Cu2O in Pn-3m by HSE06 hybrid DFT → computed largest gap near E$_{F}$ 2.119 eV, computed E$_{LUMO}$ − E$_{HOMO}$ 2.119 eV [experimental value: band gap 2.17 eV (cuprite)]
Na4SeSO8 in F222, neutral missing oxygen atom (4-fold site), calculated in a cell of 28 atoms by DFT (PBEsol) → computed largest gap near E$_{F}$ 3.757 eV, computed E$_{LUMO}$ − E$_{HOMO}$ 3.757 eV
AgInPCl in Cm, under +4.5% of biaxial strain in the (10-10) plane (on the ordered crystal's own axes) by HSE06 hybrid DFT → computed largest gap near E$_{F}$ 1.469 eV, computed E$_{LUMO}$ − E$_{HOMO}$ 1.469 eV
tetragonal PbTiO3 in P4mm by DFT (PBE) → computed largest gap near E$_{F}$ 1.692 eV, computed E$_{LUMO}$ − E$_{HOMO}$ 1.692 eV
ordered NaTa$_{0.5}$Nb$_{0.5}$O$_{3}$ in R3, rhombohedral, Cd-for-Na substitution (site 2 of 2), substituted fraction x = 1/6 by DFT (PBEsol) → computed largest gap near E$_{F}$ 2.435 eV, computed E$_{LUMO}$ − E$_{HOMO}$ 0.000 eV
ordered BiSbSe$_{1.5}$Te$_{1.5}$ in Cm, monoclinic, neutral missing Sb atom (site 2 of 2), simulation box of 30 atoms by HSE06 hybrid DFT → computed largest gap near E$_{F}$ 0.383 eV, computed E$_{LUMO}$ − E$_{HOMO}$ 0.000 eV, net spin magnetization integrated over the cell 0.995 Bohr magnetons, maximum spin magnetic moment on a single atom 0.156 Bohr magnetons
ordered Mg$_{0.4}$Hg$_{0.2}$Zn$_{0.4}$Te in Cm, monoclinic, neutral missing Te atom (site 4 of 5), simulation box of 30 atoms by HSE06@PBE → computed largest gap near E$_{F}$ 1.460 eV, computed E$_{LUMO}$ − E$_{HOMO}$ 1.460 eV
Cd5SeTe4 in Cm, neutral Cd vacancy (site 3 of 5), 30-atom cell by PW91 → computed largest gap near E$_{F}$ 0.913 eV, computed E$_{LUMO}$ − E$_{HOMO}$ 0.000 eV [experimental value: undoped Cd5SeTe4 (alloy, F-43m): band gap 1.43 eV (photoluminescence)]